| formula | symmetry | system | functional | remark | result | experiment |
|---|---|---|---|---|---|---|
| NiCu₂SiO₄ | P2/m | - | DFT-r2SCAN | - | largest spin moment on one atom 1.635 μB | - |
| wolframite-type nickel molybdate | P2/c | (010)-plane biaxial strain: +2% | optB88-vdW | not the ground state | largest spin moment on one atom 1.528 μB | unstrained NiMoO4 (C2/m): ordered moment 1.45 μB (for Ni, 1.5 K, neutron powder diffraction) |
| Rb2VF4 | I4/mmm | - | PBEsol+SOC | - | largest spin moment on one atom 2.625 μB; largest orbital moment on one atom, in size 0.041 μB | - |
| CuGdO₂ | P6₃/mmc | (0001)-plane biaxial strain: -3% | DFT-PBEsol | - | largest spin moment on one atom 6.832 μB; energy relative to the unstrained cell 16.89 meV/atom; mean in-plane stress, positive in tension -5.923 GPa | - |
| copper metasilicate | Pmma | - | PBEsol+D3(BJ) | not the ground state | largest spin moment on one atom 0.645 μB | - |
| copper metavanadate | P1̄ | - | DFT-r2SCAN | - | largest spin moment on one atom 0.662 μB | ordered moment 0.7 μB (triclinic, for Cu, 0 K, powder neutron diffraction with NMR extrapolation) |
| VMgI₄ | R3̄m | uniaxially strained by +3.6% along [112̄0] | r2SCAN+rVV10 | - | largest spin moment on one atom 2.822 μB | - |
| AlCoMn₂ | F4̄3m | uniaxially strained by +0.5% along [001] | HLE17 | - | largest spin moment on one atom 3.759 μB | - |
| Eu2FeH6 | Fm-3m | -0.5% biaxial strain in the (001) plane | N12 | - | largest spin moment on one atom 6.656 μB; energy relative to the unstrained cell 0.366 meV/atom; mean in-plane stress, positive in tension -0.710 GPa | - |
| paramontroseite vanadium dioxide | - | - | HISS | - | largest spin moment on one atom 0.874 μB | - |
| CrRbS₂ | R3m | (101̄0)-plane biaxial strain: -2% | rVV10+U | - | largest spin moment on one atom 3.179 μB | - |
| CuCl₃ | C2/m | - | optB88-vdW | - | largest spin moment on one atom 0.663 μB | - |
| AuO2F6 | P-1 | at 4 GPa | SCAN+rVV10 | - | largest spin moment on one atom 0.436 μB | - |
| CoCaOS | Cmc2₁ | applied [010]–[100] shear of +4.5% | HISS | - | largest spin moment on one atom 2.488 μB; energy relative to the unstrained cell 4.350 meV/atom; shear stress 1.798 GPa | unstrained CoCaOS (P63mc): ordered moment 2.72 μB (for Co, 8 K, neutron powder diffraction) |
| MoRbSO₆ | P312 | - | DFT-HSE06 | doubtful: differences from other cells or methods may come from unequal k-meshes, smearings or other settings | largest spin moment on one atom 0.602 μB | - |
| FeInB₂O₆ | R3̄ | uniaxially strained by -2% along [112̄0] | r2SCAN+rVV10 | not the ground state | largest spin moment on one atom 4.121 μB | - |